DFT results

According to PET-OMat-S (machine-learned potential), ZnO (F-43m) has a V/N of 12.4 Å³/atom. Measurements on ZnO (P63mc) find a volume of 11.90 Å³/atom (298 K, diffraction).

According to PBEsol, shandite-type Ni₃Tl₂S₂ (-3% biaxial strain parallel to (10-10)) has a unit-cell parameter c of 13.29 Å, a volumetric mass density of 9.535 g/cc, a nearest-neighbor distance averaged over all atoms of 2.289 Å, a shortest Tl–X distance (X in the first shell) of 2.628 Å, a longest center-to-vertex distance in the Tl coordination polyhedron of 2.760 Å and a strain component in the direction normal to (10-10) of 3.418 %.